SrLaMgFeO6 (P21/m)
functional: HSE06
calculated smallest direct gap: 2.36 eV

Y2MoO5 (C2/m)
functional: HSE06
calculated smallest direct gap: 1.27 eV
calculated electronic band gap E_g with SOC included: 1.23 eV

sodium lanthanum oxide Na3LaO3 (R-3)
functional: HSE06
calculated smallest direct gap: 4.46 eV
calculated electronic band gap E_g with SOC included: 4.30 eV

ordered Mg0.5Cd0.5S (P-4m2)
functional: HSE06
calculated smallest direct gap: 3.15 eV
calculated electronic band gap E_g with SOC included: 3.12 eV
crystal density: 3.47 g cm⁻³
formation energy with respect to competing phases: 13 meV per atom

calcium scandium aluminum oxide CaScAl3O7 (P2_1/c)
functional: HSE06
calculated smallest direct gap: 6.25 eV
crystal density: 2.85 g cm⁻³
formation energy with respect to competing phases: 41 meV per atom

La2ZnO4 (P42/ncm)
functional: HSE06
calculated smallest direct gap: 3.26 eV
calculated electronic band gap E_g with SOC included: 3.26 eV
crystal density: 6.87 g cm⁻³
formation energy with respect to competing phases: 89 meV per atom

ordered CsCuMg0.5Zn0.5Te2 (C222)
functional: HSEsol
calculated smallest direct gap: 2.27 eV
calculated electronic band gap E_g with SOC included: 1.94 eV
crystal density: 5.52 g cm⁻³
formation energy with respect to competing phases: -6 meV per atom

Al4Si2C5 (P1)
functional: r2SCAN
calculated smallest direct gap: 1.92 eV

BeSn(BO3)2 (R-3)
functional: HSE06
calculated smallest direct gap: 5.81 eV
calculated electronic band gap E_g with SOC included: 5.81 eV

dysprosium oxide Dy2O3 (R-3m)
functional: HSE06
remark: 4f levels left out
calculated smallest direct gap: 4.77 eV
experimental value: Dy2O3 (Ia-3): band gap = 4.9 eV

Sr6Gd12Al12O41 (Cm)
functional: HSE06
calculated smallest direct gap: 1.70 eV
calculated electronic band gap E_g with SOC included: 1.26 eV

mercury aluminum bromide Hg2AlBr5 (P2_1)
functional: HSE06
calculated smallest direct gap: 3.57 eV
calculated electronic band gap E_g with SOC included: 3.51 eV

Be2BPN4 (I-4)
functional: r2SCANh
calculated smallest direct gap: 5.12 eV
crystal density: 3.35 g cm⁻³
formation energy with respect to competing phases: 29 meV per atom

Bi2GeTeO8 (P-1)
functional: HSE06
calculated smallest direct gap: 4.22 eV
calculated electronic band gap E_g with SOC included: 3.91 eV

BiCuOS (P4/nmm)
functional: HSE06
calculated smallest direct gap: 1.65 eV
calculated electronic band gap E_g with SOC included: 1.06 eV
experimental value: band gap = 1.07 eV (powder, infrared diffuse reflectance), band gap = 1.07 eV (approximate)

NaSrCu2ScZrSe6 (P2_1)
functional: r2SCAN
calculated smallest direct gap: 0.82 eV
calculated electronic band gap E_g with SOC included: 0.66 eV